DFT results

Compound  Space group  Case  measured  Method  Remark  Result
ordered InTe0.5Se0.5  -  atomically thin sheet, +1.5% biaxial strain in its plane  -  DFT (PBEsol)  -  strain energy 2.876 meV/atom; mean in-plane stress (σxx + σyy)/2 (negative in compression) 0.866 N/m
rock-salt BaSe  Fm-3m  -  highest zone-centre phonon = 100 cm⁻¹ (infrared reflection TO mode)  DFT (r2SCAN)  without LO-TO splitting  ω_max(Γ) 107 cm⁻¹
monoclinic ordered SnS0.75Se1.25  Cm, monoclinic  +1% biaxial strain in the (100) plane  -  HSEsol  -  computed Eg 1.16 eV
hexagonal ZrMoS4  P-6m2, hexagonal  -  -  HSE03  -  computed Eg 0.00 eV
cuprite dicopper oxide  -  -  highest zone-centre phonon = 79 meV (Γ4- (Γ15-) mode)  PET-OMat-S (machine-learned potential)  without LO-TO splitting  ω_max(Γ) 618 cm⁻¹
orthorhombic ordered Ga0.5Al0.5P  Pmc21, orthorhombic  +1.12% shear strain between [010] and [001]  -  DFT (PBE)  -  average distance from each atom to its closest neighbor 2.379 Å; shortest Ga nearest-neighbour distance 2.380 Å; longest Ga bond length in the first coordination shell 2.394 Å
thortveitite-type indium pyrosilicate  -  +2% biaxial strain in the (001) plane, other dimensions held  -  DFT (PBEsol)  -  strain energy 9.630 meV/atom; average in-plane stress (tensile positive) 6.541 GPa
orthorhombic SnSi2Ge3  Imm2, orthorhombic  -  -  r2SCAN+SOC  doubtful: it includes the strain energy of another functional's geometry  formation energy from the elements 0.05 eV per atom
Mg4ZrSnO8  P2/m  -  -  DFT (PBEsol)  -  volumetric mass density 4.577 g/cm3; average distance from each atom to its closest neighbor 2.036 Å; lattice parameter a 5.161 Å; b 3.092 Å; lattice parameter c 9.893 Å; conventional-cell β 90.50 deg
tetragonal Nb2CN  P4/nmm, tetragonal  -2.4% uniaxial strain along [001], other dimensions held  -  DFT (PBE)  doubtful  strain energy 14.24 meV/atom
monoclinic lanthanum orthotantalate  P2/c, monoclinic  -  -  LAK  doubtful: it includes the strain energy of another functional's geometry  formation energy from the elements -3.65 eV per atom
CdHg5S6  P1  -  -  DFT (r2SCAN)  doubtful  formation energy from the elements -0.30 eV per atom